Calculated properties

Q: What does r2SCAN give for La4Rh6O19 in I23?
A: The computed band-gap energy is 0.00 eV.

Task: estimate the Boltzmann transport with scattering in proportion to the density of states (r²SCAN's bands fitted to HSE06's, with spin-orbit coupling) result for CaO₂ in Cmce, #64 (temperature: 600, bands: hse06, doping: 21).
Answer: Seebeck coefficient α with DOS-proportional scattering at an n-type doping level of 10²¹ cm⁻³ and 600 K -104 μV/K and S (p-type, 10²¹ cm⁻³, 600 K, 1/τ ∝ DOS) 97 μV/K

Task: estimate the Boltzmann equation in r²SCAN result for InGa3N4 in P63mc.
Answer: off-diagonal share of the lattice thermal conductivity at 300 K from r2SCAN Boltzmann transport 0.00 %, r2SCAN Boltzmann-transport lattice thermal conductivity anisotropy (highest/lowest direction) at 300 K 1.18, κ_lat along the lowest-conductivity axis (T = 300 K, BTE, r²SCAN) 74.73 W m-1 K-1, mean phonon Γ/ω at 300 K (r2SCAN BTE) 0.30 % and directionally averaged lattice contribution to the thermal conductivity at 300 K (DFT, r2SCAN) 79.3 W m-1 K-1
Experimentally, In0.25Ga0.75N (alloy, P63mc) has a thermal conductivity of 2.8 W/(m K) (film, 608 nm, 295 K, time-domain thermoreflectance).

Task: estimate the r2SCAN result for K₄MgP₁₄ in P-1, #2.
Answer: E_f -0.44 eV per atom